First-principles data

At the r²SCAN+rVV10 level, Cs3TlI4 [R-3m] shows a volume per atom of 52 Å³/atom.

According to r²SCAN+rVV10, CuPtMo2S6 [C2221] has a volume per atom of 17 Å³/atom.

According to DFT (r2SCAN), LiMg2CoFeS5 [P3m1] has a volume per atom of 18 Å³/atom.

According to r²SCAN+rVV10, MnTiTe2 [P63/mmc] has a volume per atom of 23 Å³/atom.

At the r²SCAN+rVV10 level, ScMnInBi3 [P2] shows a volume per atom of 25 Å³/atom.

At the DFT (r2SCAN) level, KSrBe2(BO3)2F [P63/m] shows a volume per atom of 11 Å³/atom. As measured, KSrBe2(BO3)2F (P63/m) has a volume of 11.38 Å³/atom (293 K, diffraction).

At the r²SCAN+rVV10 level, GeTeSe4 [Cmcm] shows a volume per atom of 27 Å³/atom.

At the DFT (r2SCAN) level, TaRh3Ge3 [Pnma] shows a volume per atom of 16 Å³/atom.

At the r²SCAN+rVV10 level, ScB3S6 [P-31c] shows a volume per atom of 22 Å³/atom.

According to r²SCAN+rVV10, NiAlSb [P3m1] has a volume per atom of 18 Å³/atom.

According to r²SCANh, Sb2O5 [C2/c] has a volume per atom of 11 Å³/atom. Experiment gives it a volume of 11.37 Å³/atom (diffraction).

At the DFT (r2SCAN) level, Nb7C2 [C2/m] shows a volume per atom of 16 Å³/atom.

At the DFT (r2SCAN) level, Ba3Zn3Bi4 [R-3m] shows a volume per atom of 33 Å³/atom.

According to r²SCAN+rVV10, CuHg3AlO5 [P21/c] has a volume per atom of 13 Å³/atom.

According to r²SCAN+rVV10, Fe3Zn3As4 [C2/m] has a volume per atom of 16 Å³/atom.

At the r²SCAN+rVV10 level, Ge2S3F2 [C2221] shows a volume per atom of 19 Å³/atom.

At the DFT (r2SCAN) level, AlZrMoS5 [R3m] shows a volume per atom of 20 Å³/atom.

At the DFT (r2SCAN) level, Zn2Sc2O5 [P21] shows a volume per atom of 12 Å³/atom.

At the r²SCAN+rVV10 level, Hf2TeO6 [P-1] shows a volume per atom of 12 Å³/atom.

According to DFT (r2SCAN), TaGaC [P4/nmm] has a volume per atom of 15 Å³/atom.

According to DFT (r2SCAN), Co2Ru5 [P-3m1] has a volume per atom of 13 Å³/atom.

At the DFT (r2SCAN) level, Cu2ZrO3 [P-1] shows a volume per atom of 13 Å³/atom.

According to DFT (r2SCAN), Al2MoO5 [P21/c] has a volume per atom of 9 Å³/atom.

According to DFT (r2SCAN), La2Zn2BN3 [Immm] has a volume per atom of 16 Å³/atom.